Calculated properties

| crystal | symmetry | case | measured | functional | remark | result |
|---|---|---|---|---|---|---|
| Ag<sub>2</sub>AuPd | Pmm2 | - | - | PET-MAD-S 1.6 (machine-learned potential) | - | volume per atom 17 Å³ per atom |
| tetragonal TiPbO<sub>3</sub> | P4mm | - | static permittivity = 200 (ceramic, approximate) | PBEsol | doubtful | static k value 78 |
| HfBa<sub>2</sub>O<sub>4</sub> | I4/mmm | at a pressure of 8 GPa | - | MACE-MPA-0 (machine-learned potential) | without LO-TO splitting | top zone-centre optical mode 574 cm^-1 |
| wurtzite ZnS | P6<sub>3</sub>mc | uniaxial strain ∥ [0001]: +0.75% | - | PBEsol | - | mean strain normal to the load axis -0.183 % |
| ordered Ga<sub>0.5</sub>Al<sub>0.5</sub>N | Cm | - | - | PBE | - | volume per atom 11 Å³ per atom |
| Ag2VOF5 | P31 | - | - | PBE+U | - | formation enthalpy -2.1 eV atom⁻¹ |
| HfO<sub>2</sub> | P4<sub>2</sub>/nmc | uniaxial strain ∥ [100]: +3% | unstrained HfO2 (P21/c): volume = 11.53 Å³/atom (diffraction) | r2SCAN | - | volume per atom 11 Å³ per atom |
| AlF<sub>3</sub> | Pm-3m | under biaxial strain of +1% in the (001) plane | unstrained AlF3 (R-3c): density = 3.07 g/cm³ (288 to 298 K) | r2SCAN | - | volumetric mass density 2.957 g/cm3; average nearest-neighbor distance 1.803 Å; shortest F–neighbor distance in the first coordination shell 1.791 Å; first-shell F bond distance (max.) 1.814 Å; (001) out-of-plane strain -0.259 % |
| Au<sub>5</sub>In<sub>3</sub>Se<sub>4</sub> | C2/m | - | - | MACE-MPA-0 (machine-learned potential) | - | shear modulus (VRH average) 5.21 GPa; aggregate Young's modulus Y (VRH) 14.61 GPa |
| AsP2 | P21/m | - | - | r2SCAN+rVV10 | - | theoretical bandgap energy 0.0 eV |
| ordered MoS<sub>0.5</sub>Se<sub>1.5</sub> | - | atomically thin sheet | - | PBEsol | doubtful | ionisation energy 5.7 eV |
| PbCsBr<sub>2</sub>I | P4/mmm | +1.6% biaxial (100) strain at constant perpendicular cell length | - | PBEsol | doubtful | strain energy 3.340 meV atom⁻¹ |
| Na2VF6 | P42/mnm | - | - | PBE+U | - | volume per atom 14 Å³ per atom |
| ordered Nb<sub>0.5</sub>Ta<sub>0.5</sub>W | P2/m | under biaxial strain of -2.4% in the (001) plane | - | r2SCAN | - | first-shell W bond distance (max.) 2.893 Å; (001) out-of-plane strain 3.408 % |
| CoRuSi<sub>2</sub> | P4/mmm | at a pressure of 12 GPa | - | PBEsol | - | change in cell volume -4.228 % |
| ordered Ga<sub>0.5</sub>Al<sub>0.5</sub>As | P3m1 | under biaxial strain of -1% in the (0001) plane | - | AM05 | - | strain energy 2.519 meV atom⁻¹; mean in-plane stress σ<sub>∥</sub> (positive = tensile) -1.691 GPa |